According to HSE06 hybrid DFT, CN [Pnnm, orthorhombic] ((010) in-plane biaxial strain of -4.5%, no out-of-plane cell relaxation) has a calculated band gap of 5.84 eV.

According to HSE06 hybrid DFT, HfNbCN [P-6m2] (remark: doubtful: it includes the strain energy of another functional's geometry) has a formation energy of -1.13 eV/atom.

At the r2SCAN meta-GGA level, RbCeS$_2$ [R$\bar{3}$m, rhombohedral] (ε_[1$\bar{1}$00] = -1.2%, uniaxial) shows a net magnetic moment of 0.25 μB/atom.

According to HISS, BaTiAs$_2$ [P6$_3$/mmc, hexagonal] (biaxial ε$_∥$ = +2.4%, (0001) plane) (remark: without LO-TO splitting) has a highest zone-center phonon frequency of 271 cm-1.

At the WC level, Cd$_4$HgTe$_5$ [I$\bar{4}$m2, tetragonal] shows a calculated band gap of 0.34 eV. Experimentally, Cd4HgTe5 (alloy, F-43m) has a band gap of 1.05 eV (300 K, optical transmission).

At the PET-OMAD-S (machine-learned potential) level, lithium zinc arsenide (LiZnAs) [P6$_3$/mmc, hexagonal] shows a shear modulus (Hill average) of 44.35 GPa, a Young's modulus (Hill average) of 104.5 GPa, an elastic constant C11 of 169.4 GPa, an elastic constant C12 of 80.96 GPa, an elastic constant C13 of -8.34 GPa and an elastic constant C33 of 85.65 GPa.

At the HSE06 hybrid DFT level, ZrSn$_5$N$_8$ [R$\bar{3}$m, rhombohedral] shows a calculated band gap of 1.77 eV.

According to r2SCAN meta-GGA, Mo$_3$PtSe$_8$ [R$\bar{3}$, rhombohedral] has a volume of 20.0 Å³/atom.

According to HSE12, ZnTaVO6 [P1] (+3% biaxial strain in the (001) plane, other dimensions held) has a calculated smallest direct gap of 4.567 eV.

At the PET-OMat-S (machine-learned potential) level, Pt$_3$Ni$_2$Cd [P4/mmm, tetragonal] shows a lowest optical phonon at the zone centre (negative if imaginary) of 59.23 cm⁻¹.

At the MACE-MPA-0 (machine-learned potential) level, NaBiS2 [R-3m] shows a volume of 24.5 Å³/atom.

According to PET-MAD-S 1.6 (machine-learned potential), GaAl$_3$BAs$_5$ [R3m, rhombohedral] (biaxial ε$_∥$ = +1.5%, (0001) plane) has a lowest optical phonon at the zone centre (negative if imaginary) of 50.03 cm⁻¹.